DFT-LDA gives the tungsten rhenium telluride WReTe4 (P-6m2, hexagonal) a density of electronic states g(E) within roughly 0.2 eV on either side of the Fermi level of 0.621 states/eV per atom and a largest on-site spin moment of 0.000 Bohr magnetons.

MS2 predicts that NiSc (Pm-3m) (-1.5% biaxial strain in the (001) plane) (remark: doubtful: the k-mesh, or the interpolation on it, may be too coarse) has a density of electronic states g(E) within roughly 0.2 eV on either side of the Fermi level of 0.640 states/eV per atom.

TPSS gives MgCu2-type Pd2Ba (remark: doubtful) a density of electronic states g(E) within roughly 0.2 eV on either side of the Fermi level of 0.218 states/eV per atom.

GGA-PBE predicts that KYNb2O6 (P4/mmm) has a density of electronic states g(E) within roughly 0.2 eV on either side of the Fermi level of 0.310 states/eV per atom.

WC gives FeCo2CSn (P4/mmm, tetragonal) ((001) biaxial strain, ε = +1.5%) a density of electronic states g(E) within roughly 0.2 eV on either side of the Fermi level of 0.897 states/eV per atom, a degree of spin polarisation around EF of 1.41 % and a largest on-site spin moment of 0.849 Bohr magnetons.

LDA (VWN) gives Al2Cu intermetallic (P4/mmm, tetragonal) a density of electronic states g(E) within roughly 0.2 eV on either side of the Fermi level of 0.308 states/eV per atom and a mean Fermi speed of 10.62 10⁵ m/s.

optB88-vdW predicts that OsIrSe4 (P2/m) (at 3 GPa) has a density of electronic states g(E) within roughly 0.2 eV on either side of the Fermi level of 0.953 states/eV per atom.

AM05 gives Mg3B5C (Amm2, orthorhombic) ((010) biaxial strain, ε = -2.4%) a density of electronic states g(E) within roughly 0.2 eV on either side of the Fermi level of 0.149 states/eV per atom.

DFT-LDA predicts that the titanium niobium aluminum carbide TiNbAlC (P-6m2, hexagonal) ((0001) biaxial strain, ε = +1.6%) has a density of electronic states g(E) within roughly 0.2 eV on either side of the Fermi level of 0.360 states/eV per atom, a strain energy per atom of 7.730 meV/atom and a mean in-plane stress (negative in compression) of 5.445 GPa.

DFT-LDA gives the lanthanum titanium bismuth oxide La2TiBiO6 (P4/mmm, tetragonal) (remark: doubtful) a density of electronic states g(E) within roughly 0.2 eV on either side of the Fermi level of 0.542 states/eV per atom.

r2SCAN+rVV10 predicts that PbSiGe2 (P3m1, trigonal) (ε_[0001] = -1.5%, uniaxial) has a density of electronic states g(E) within roughly 0.2 eV on either side of the Fermi level of 0.093 states/eV per atom.

GGA-PBE gives Ru3Ni2 intermetallic (P-3m1, trigonal) a density of electronic states g(E) within roughly 0.2 eV on either side of the Fermi level of 1.260 states/eV per atom.

GGA-PBEsol predicts that the iron boride FeB (Pnma, orthorhombic) ((001) biaxial strain, ε = -1.5%) has a density of electronic states g(E) within roughly 0.2 eV on either side of the Fermi level of 0.790 states/eV per atom, a degree of spin polarisation around EF of -77.84 %, a largest on-site spin moment of 1.141 Bohr magnetons, a strain energy per atom of 6.027 meV/atom and a mean in-plane stress (negative in compression) of -8.313 GPa. When unstrained FeB (Pnma) is measured, the ordered moment is 1.1 μB (for Fe, 4 K, magnetisation).

TPSS gives the molybdenum rhenium sulfide MoReS4 (P-6m2, hexagonal) a density of electronic states g(E) within roughly 0.2 eV on either side of the Fermi level of 0.607 states/eV per atom.

r²SCAN predicts that GeSn4C (P3m1, trigonal) has a density of electronic states g(E) within roughly 0.2 eV on either side of the Fermi level of 0.308 states/eV per atom.

r²SCAN predicts that Nb2CN (Pmmn) (-2% uniaxial strain along [001]) has a density of electronic states g(E) within roughly 0.2 eV on either side of the Fermi level of 0.395 states/eV per atom.

WC gives the cerium gadolinium oxide Ce2GdO3 (P-3m1, trigonal) (remark: doubtful) a density of electronic states g(E) within roughly 0.2 eV on either side of the Fermi level of 1.024 states/eV per atom and a degree of spin polarisation around EF of -8.81 %.

GGA-PBEsol gives AgCu3Ni2Sn2 intermetallic (Pm, monoclinic) (biaxially strained by +2% in the (001) plane, cell otherwise fixed) a density of electronic states g(E) within roughly 0.2 eV on either side of the Fermi level of 0.457 states/eV per atom, a strain energy per atom of 10.71 meV/atom and a mean in-plane stress (negative in compression) of 5.770 GPa.

GGA-PBE predicts that ReMoS3Se (P3m1, trigonal) ((0001) biaxial strain, ε = -0.5%) has a density of electronic states g(E) within roughly 0.2 eV on either side of the Fermi level of 0.387 states/eV per atom.

GGA-PBEsol gives Pt4GeSi (P-6m2, hexagonal) a density of electronic states g(E) within roughly 0.2 eV on either side of the Fermi level of 0.450 states/eV per atom.

GGA-PBE gives the silver indium telluride AgInTe2 (P4/mmm, tetragonal) a density of electronic states g(E) within roughly 0.2 eV on either side of the Fermi level of 0.477 states/eV per atom, a mean Fermi speed of 7.422 10⁵ m/s and a total energy with respect to the R3m structure of 87.84 meV/atom.

r²SCAN gives PbSe (Pm-3m) (remark: doubtful) a density of electronic states g(E) within roughly 0.2 eV on either side of the Fermi level of 0.271 states/eV per atom.

r²SCAN gives Co3Cu2 (P3m1) (+2% biaxial strain in the (0001) plane) a density of electronic states g(E) within roughly 0.2 eV on either side of the Fermi level of 0.633 states/eV per atom, a degree of spin polarisation around EF of -55.14 % and a largest on-site spin moment of 1.970 Bohr magnetons.

GGA-PBEsol gives a two-dimensional (2D) nanosheet of niobium sulfide NbS2 (lattice parameters set to NbSe2 values) a density of electronic states g(E) within roughly 0.2 eV on either side of the Fermi level of 0.946 states/eV per atom.

GGA-PBEsol predicts that B2 CdSc (Pm-3m, cubic) has a density of electronic states g(E) within roughly 0.2 eV on either side of the Fermi level of 1.054 states/eV per atom, a mean Fermi speed of 3.301 10⁵ m/s, a shear modulus (VRH average) of 36.51 GPa, a Young's modulus (Voigt–Reuss–Hill average) of 94.50 GPa, an elastic stiffness constant C11 of 97.34 GPa and an elastic stiffness constant C12 of 66.14 GPa.

AM05 gives B1 CdSe (remark: doubtful) a density of electronic states g(E) within roughly 0.2 eV on either side of the Fermi level of 0.198 states/eV per atom.

r²SCAN predicts that NbTaCSi (R3m) has a density of electronic states g(E) within roughly 0.2 eV on either side of the Fermi level of 0.636 states/eV per atom and a mean Fermi speed of 5.129 10⁵ m/s.

GGA-PBE gives CrTi2CN2 (P-3m1, trigonal) a density of electronic states g(E) within roughly 0.2 eV on either side of the Fermi level of 0.300 states/eV per atom, a degree of spin polarisation around EF of -13.11 %, a largest on-site spin moment of 2.408 Bohr magnetons, an intraband plasma frequency ωp (isotropic average) of 4.491 eV, an ab-plane unscreened plasma frequency of 4.698 eV and a bare c-axis plasma frequency ωp,c of 4.046 eV.

GGA-PBEsol gives the tantalum niobium nitride Ta2Nb3N5 (C2/m, monoclinic) (pressure: 4 GPa) a density of electronic states g(E) within roughly 0.2 eV on either side of the Fermi level of 0.394 states/eV per atom.

DFT-LDA predicts that the titanium iridium cobalt silicide TiIrCo2Si4 (Pm, monoclinic) has a density of electronic states g(E) within roughly 0.2 eV on either side of the Fermi level of 0.701 states/eV per atom.

revTPSS predicts that PdPt3GeSi3 (Pm, monoclinic) has a density of electronic states g(E) within roughly 0.2 eV on either side of the Fermi level of 0.244 states/eV per atom.

r²SCAN predicts that C15 Pt2Na (remark: doubtful) has a density of electronic states g(E) within roughly 0.2 eV on either side of the Fermi level of 0.382 states/eV per atom.